MnP-type IrSi (Pnma): theory against experiment

Formation energy. Calculations give -0.692 eV/atom with PET-OMat (a learned potential that was trained on PBE), at its own relaxed structure and not DFT's, -0.881 eV/atom with PBE0, -0.721 eV/atom with r²SCAN+rVV10, -0.731 eV/atom with LDA, -0.854 eV/atom with HSE06, -0.731 eV/atom with r2SCAN, -0.706 eV/atom with MACE-MPA-0 (machine-learned potential), -0.68 eV/atom with vdW-DF-cx, -0.684 eV/atom with PBE, -0.72 eV/atom with revTPSS, -0.729 eV/atom with PBEsol, -0.653 eV/atom with rev-vdW-DF2, -0.658 eV/atom with BEEF-vdW and -0.743 eV/atom with PET-MAD-S 1.6 (machine-learned potential). In the lab it is -128.8 kJ/mol, or -0.6675 eV/atom (formation enthalpy, powder, high-temperature direct synthesis calorimetry).

Volume. Calculations give 14.52 Å³/atom with PET-OMat (a learned potential that was trained on PBE), at its own relaxed structure and not DFT's, 13.89 Å³/atom with HSE06, 14.02 Å³/atom with r²SCAN+rVV10, 14.39 Å³/atom with PBE, 13.7 Å³/atom with revPBE+D3, 13.87 Å³/atom with PBE0, 14.13 Å³/atom with r2SCAN, 14.32 Å³/atom with PBE+rVV10L, 13.98 Å³/atom with PET-OMAD-S (machine-learned potential), 14.4 Å³/atom with PET-MAD-S 1.6 (machine-learned potential), 14 Å³/atom with PBEsol, 14.27 Å³/atom with LAK, 13.8 Å³/atom with LDA and 14.4 Å³/atom with MACE-MPA-0 (a learned potential that was trained on PBE), at its own relaxed structure and not DFT's. Measurements give 13.99 Å³/atom (diffraction).

Density. Calculations give 13.05 g/cm³ with r²SCAN+rVV10, 12.71 g/cm³ with PBE, 12.95 g/cm³ with r2SCAN, 13.21 g/cm³ with revTPSS, 13.14 g/cm³ with LDA and 13.07 g/cm³ with PBEsol. Experiment gives 13.067 g/cm³ (MnP type, X-ray density).